Calculated properties

1T-HfSe2 (P-3m1), sheet, 4 layers by PBE+rVV10L => IP 5.45 eV
molybdenum mononitride (#194), (11-20) surface plane, 5.7 Å film by DFT (LDA) => average DOS within approximately ±0.2 eV of the Fermi level 0.599 states/eV per atom
rock-salt zirconium mononitride (#225) by DFT (LDA) => volume 11.6 Å^3/atom; vs measured: volume 11.99 Å³/atom (diffraction)
zirconium dioxide (#12), (1 0 0) surface plane, 6.3 Å film by DFT-r2SCAN => CBM depth below vacuum 3.02 eV; vs measured: ZrO2 (phase not stated): electron affinity 2.4 eV
LuSc2N3 (P-3m1), (10-10) surface, 11.2 Å film by DFT-PBEsol => mean distance to the closest neighbouring atom 2.123 Å, film thickness measured between the outermost atomic centers 9.683 Å, minimum atomic pair distance r_min 1.972 Å
zinc-blende gallium(III) nitride (#216), (1 1 0) surface plane, 7.9 Å film by DFT-PBE => CBM depth below vacuum 3.98 eV; vs measured: GaN (P63mc): electron affinity 4.1 eV
Ga₄SbAs₃ (#215) by DFT-PBE => ρ 5.137 g/cm³, mean distance to the closest neighbouring atom 2.529 Å, length of lattice vector a 5.869 Å, average distance from Sb to its 4 nearest neighbors 2.624 Å, average distance from As to its 4 nearest neighbors 2.515 Å
GeSi₂ (#156), V(Si)⁰ center (site 8 of 8), 48-atom cell by DFT (LDA) => calculated gap between the highest occupied and lowest unoccupied levels 0.000 eV
cubic boron arsenide (#216), (1 1 0) surface plane, 6.7 Å film by DFT-PBE => CBM depth below vacuum 4.80 eV
rock-salt NaCl, (0 0 1) surface plane, 14.0 Å film by vdW-DF-cx => calculated lowest direct bandgap 5.281 eV; vs measured: bulk NaCl (Fm-3m): band gap 8.97 eV
Ta2O5 (Cmmm), (110) surface, 14.9 Å film by DFT-PBEsol => CBM depth below vacuum 4.23 eV; vs measured: Ta2O5 (phase not stated): electron affinity 3.2 eV
NbTaAsP (#44), (0 1 0) surface plane, 6.9 Å film by PW91 => average DOS within approximately ±0.2 eV of the Fermi level 0.530 states/eV per atom